{"compound": "orthorhombic Ni₅In₃", "space_group": "Cmmm, no. 65", "system": "-0.8% isotropic strain within the (010) plane", "method": "HSEsol", "remark": "doubtful: the k-mesh, or the interpolation on it, may be too coarse", "N(E) within ~0.2 eV of EF [states/eV per atom]": 0.414}
{"compound": "orthorhombic C₂H₆Cl₅TaTe", "space_group": "Cmc2₁, no. 36", "method": "MACE-MPA-0+D3(BJ) (machine-learned potential)", "volume per atom [Å³ per atom]": 18.1, "measured": "volume = 17.25 Å³/atom (100 K, diffraction)"}
{"compound": "Pb2SnNb3O9", "space_group": "Cmmm", "method": "WC", "N(E) within ~0.4 eV of EF [states/eV per atom]": 0.377}
{"compound": "orthorhombic Ga₂O₃", "space_group": "Pnma, no. 62", "method": "HSE06", "theoretical direct band gap [eV]": 3.578, "measured": "Ga2O3 (β, C2/m): smallest direct gap = 4.9 eV (ARPES)"}
{"compound": "orthorhombic Ti₅B₆", "space_group": "Cmmm, no. 65", "method": "r2SCAN", "volume per atom [Å³ per atom]": 10.0}
{"compound": "orthorhombic YScO₃", "space_group": "Pnma, no. 62", "system": "uniaxial [100] strain of +0.5%", "method": "DD-PBE0", "theoretical direct band gap [eV]": 6.602, "50th-percentile optical transition energy [eV]": 10.58}
{"compound": "monoclinic SrGe₂I₆", "space_group": "C2/m, no. 12", "system": "-2% isotropic strain within the (001) plane", "method": "mBEEF", "theoretical band gap Eg [eV]": 2.61}
{"compound": "cubic CrCo₂Ge", "space_group": "Fm3̄m, no. 225", "method": "PBEsol", "N(E) within ~0.2 eV of EF [states/eV per atom]": 0.615, "mean Fermi speed [10⁵ m/s]": 1.916, "near-EF spin polarization [%]": 98.10, "maximum atom-resolved spin moment [μ_B]": 2.091}
{"compound": "Hf4Mn", "space_group": "Ibam", "system": "-0.5% biaxial strain in the (001) plane", "method": "BEEF-vdW", "N(E) within ~0.2 eV of EF [states/eV per atom]": 1.116, "near-EF spin polarization [%]": -10.10, "maximum atom-resolved spin moment [μ_B]": 0.758}
{"compound": "tetragonal YSc₂Sb₃", "space_group": "I4/mmm, no. 139", "method": "r2SCAN", "theoretical band gap Eg [eV]": 0.00}
{"compound": "hexagonal MoSi₂", "space_group": "P6₄22, no. 181", "system": "cell parameters taken from TaSi₂", "method": "r2SCAN", "50th-percentile optical transition energy [eV]": 2.649}
{"compound": "tetragonal SnS₂", "space_group": "P4₂/nmc, no. 137", "method": "r2SCAN+D3(BJ)", "bulk modulus K [GPa]": 28, "measured": "SnS2 (berndtite, P-3m1): bulk modulus = 29 GPa (single crystal, linear P-V fit to 5 GPa, static compression)"}
{"compound": "orthorhombic Ti₂Ni₃", "space_group": "Cmcm, no. 63", "system": "uniaxial [100] strain of +3%, laterally clamped", "method": "r2SCAN", "average nearest-neighbour interatomic distance [Å]": 2.467, "minimum distance from Ni to its nearest neighbors [Å]": 2.440, "maximum first-shell Ni–neighbour separation r_max [Å]": 2.849}
{"compound": "trigonal Ag₂Ni", "space_group": "P3̄m1, no. 164", "method": "PET-OMat-S (machine-learned potential)", "volume per atom [Å³ per atom]": 15.4}
{"compound": "cubic YAuZn₄", "space_group": "F4̄3m, no. 216", "system": "cell parameters taken from YRhZn₄", "method": "r2SCAN", "average nearest-neighbour interatomic distance [Å]": 2.686, "average Au-site bond length (16 nearest neighbors) [Å]": 3.012}
{"compound": "monoclinic Si₂C₃", "space_group": "C2/m, no. 12", "system": "uniaxial [100] strain of +2%", "method": "PBEsol+D3(BJ)", "harmonic mean of the directional hole effective masses [m₀]": 0.432, "energy difference ΔE with respect to the unstrained lattice [meV atom⁻¹]": 5.063, "applied uniaxial stress (σ > 0 for tension) [GPa]": 8.064}